First-principles data

At the r2SCAN+rVV10 level, Rb2BiCl3F2 [Pm] shows a calculated E<sub>gap</sub> of 4.5 eV.
According to DFT (PBEsol), BaBC<sub>7</sub> [P-6m2] has a calculated E<sub>gap</sub> of 0.0 eV.
According to GW (G₀W₀@r2SCAN), Na<sub>2</sub>Ca<sub>2</sub>NCl<sub>3</sub> [R-3m] has a calculated E<sub>gap</sub> of 4.1 eV.
According to HSE06 hybrid DFT, Sr<sub>5</sub>Ca<sub>3</sub>Si<sub>4</sub> [Pm] has a calculated E<sub>gap</sub> of 0.8 eV.
According to HSE06 hybrid DFT, NaY2AgSe4 [P2/m] has a calculated E<sub>gap</sub> of 2.5 eV.
At the DD-r2SCANH with spin-orbit coupling level, KInI<sub>2</sub> [R-3m] shows a calculated E<sub>gap</sub> of 4.0 eV.
At the DD-r2SCANH with spin-orbit coupling level, spinel ZnSc<sub>2</sub>S<sub>4</sub> shows a calculated E<sub>gap</sub> of 1.9 eV. In the lab, it shows an optical gap of 2.1 eV (spinel, optical absorption).
According to HSE06 hybrid DFT, GaAlO<sub>3</sub> [R3c] has a calculated E<sub>gap</sub> of 5.9 eV. Experimentally, GaAlO3 (alloy, R-3c) has a band gap of 6.45 eV (film, XPS energy-loss onset).
According to HSE06 hybrid DFT, CaAuCl<sub>3</sub> [P2/m] has a calculated E<sub>gap</sub> of 4.7 eV.
According to DD-r2SCANH with spin-orbit coupling, CsTlO(CO<sub>3</sub>) [P-6] has a calculated E<sub>gap</sub> of 2.6 eV.
According to HSE06 hybrid DFT, RbInO<sub>2</sub> [P6<sub>3</sub>/mmc] has a calculated E<sub>gap</sub> of 3.7 eV.
At the HSE06+D3 level, InGaTe<sub>2</sub> [Pm] shows a calculated E<sub>gap</sub> of 0.8 eV.